{"formula": "NiAs-type AlAs", "xc": "DFT (LDA)", "remark": "doubtful", "average DOS within approximately ±0.4 eV of the Fermi level [states/eV per atom]": 0.276}
{"formula": "V2Nb3Ta2C7", "sg": "R3m", "case": "nitrogen on the carbon site (site 5 of 7), 14.3% N doping", "xc": "DFT-r2SCAN", "average DOS within approximately ±0.4 eV of the Fermi level [states/eV per atom]": 0.444}
{"formula": "Ti3AuAl2", "sg": "P4/mmm", "xc": "DFT-PBEsol", "average DOS within approximately ±0.4 eV of the Fermi level [states/eV per atom]": 0.896}
{"formula": "Pd2NiAu", "sg": "R-3m", "case": "(10-10) surface, 6.4 Å film", "xc": "DFT-PBEsol", "average DOS within approximately ±0.2 eV of the Fermi level [states/eV per atom]": 1.365, "spin polarisation of the electronic states near the Fermi level [%]": -61.15, "maximum atom-resolved spin moment [μB]": 0.944}
{"formula": "RhPdBi4", "sg": "P4/mmm", "xc": "DFT-HSE06", "average DOS within approximately ±0.4 eV of the Fermi level [states/eV per atom]": 0.443, "modulus of rigidity (Hill average) [GPa]": 26.02, "Hill Young's modulus E_H [GPa]": 71.08, "single-crystal elastic constant C11 [GPa]": 123.2, "single-crystal elastic constant C12 [GPa]": 81.74, "single-crystal elastic constant C13 [GPa]": 62.70}
{"formula": "CoNi3Ge2Si2", "sg": "Amm2", "case": "aluminum on the cobalt site, 1 in every 4 substituted", "xc": "DFT-r2SCAN", "substitutional energy [eV]": 1.52}
{"formula": "Cu2O", "sg": "Pn-3m", "case": "Sb substituting for Cu, 1 in 16", "xc": "DFT-HSE06", "remark": "doubtful: it includes the strain energy of another functional's geometry", "substitutional energy [eV]": 1.58}
{"formula": "Y4Rh2Au (10-11)", "sg": "R-3m", "case": "12.4 Å slab", "xc": "r2SCAN+SOC", "remark": "doubtful: it includes the strain energy of another functional's geometry", "surface energy [J m-2]": 1.24}
{"formula": "MnAl2Ge", "case": "(001) film, about 8 Å thick (on the ordered crystal's own axes)", "xc": "DFT (LDA)", "vacuum work function [eV]": 3.91}
{"formula": "SrCa8Bi6 (10-11)", "sg": "R-3", "case": "14.8 Å slab", "xc": "DFT-PBEsol", "computed electronic band gap [eV]": 0.45}
{"formula": "Ca2ScAgTe4", "sg": "P2/m", "case": "copper on the calcium site (site 2 of 2), 1 in every 8 substituted", "xc": "vdW-DF-C09", "remark": "doubtful: it includes the strain energy of another functional's geometry", "substitutional energy [eV]": 4.11}
{"formula": "MgCd4BeS3Te3", "sg": "Cm", "xc": "rSCAN", "remark": "doubtful: it includes the strain energy of another functional's geometry", "E_f [eV atom⁻¹]": -0.77}
{"formula": "Ga3NP2", "sg": "Imm2", "xc": "DFT-HSE06", "atomic volume [Å³ per atom]": 16.9}
{"formula": "CdZnSe2", "sg": "Pmn2_1", "xc": "Stillinger-Weber (force field)", "B_0 [GPa]": 60}
{"formula": "In2PSb (010)", "sg": "Cm", "case": "8.8 Å slab", "xc": "DFT-PBEsol", "surface energy [J m-2]": 0.49}
{"formula": "Sr2SnO4", "sg": "P4_2/ncm", "case": "selenium on the oxygen site (site 1 of 3), 1 in every 16 substituted", "expt.": "undoped Sr2SnO4 (Cmce): optical gap 4.6 eV (roughly, at an unstated temperature, by optical absorption)", "xc": "evGW0@r2SCAN", "computed largest eigenvalue gap in the neighborhood of the Fermi level [eV]": 3.657, "computed E_LUMO − E_HOMO [eV]": 3.657}